Calculated properties

At the HSEsol level, rhombohedral Na2ZrSeO6 (space group R-3) (with the lattice vectors of Na2ZrTeO6) shows a theoretical E_gap of 2.65 eV.
At the SG4 level, orthorhombic Na2InGaTe4 (space group Amm2) shows a theoretical E_gap of 0.42 eV.
At the WC level, orthorhombic ordered Mg0.75Zn0.25O (space group Pmmm) shows a theoretical E_gap of 2.95 eV.
At the r2SCAN0 level, orthorhombic ordered CdS0.75Se0.25 (space group Pmn21) shows a theoretical E_gap of 2.93 eV.
According to hybrid DFT (HSE06), monoclinic Ag2MgSnSTe3 (space group Cc) (with the lattice vectors of Ag2CdSnSTe3) has a theoretical E_gap of 0.82 eV.
According to hybrid DFT (HSE06), tetragonal RbKCdO2 (space group I4mm) ((001) in-plane biaxial strain of -3%) has a theoretical E_gap of 2.98 eV.
According to DFT (r2SCAN), tetragonal Mn2Ir4InAl (space group P4/mmm) has a theoretical E_gap of 0.00 eV.
At the HSE03 level, Fe2AgGa3 (space group P4/mmm) (remark: doubtful: it relaxed to a cell whose proportions differ from the given one's by over 8%) shows a theoretical E_gap of 0.00 eV.
At the HSE06+D3(BJ) level, orthorhombic SnO (space group Pmn21) (+2.25% shear deformation between [100] and [001]) shows a theoretical E_gap of 2.06 eV. In the lab, unstrained SnO (P4/nmm) shows a band gap of 0.7 eV.
At the HSE06+D3(BJ) level, C34H42N6NiS4 (space group P-1) (at 1 GPa) shows a theoretical E_gap of 1.26 eV.
According to hybrid DFT (HSE06), monoclinic AlInB8P6Sb4 (space group Pm) (+2% [010] uniaxial strain, lateral dimensions fixed) has a theoretical E_gap of 0.88 eV.
According to evGW0@r2SCAN, rhombohedral K4CdCl6 (space group R-3c) ((0001) in-plane biaxial strain of -3%) has a theoretical E_gap of 7.20 eV.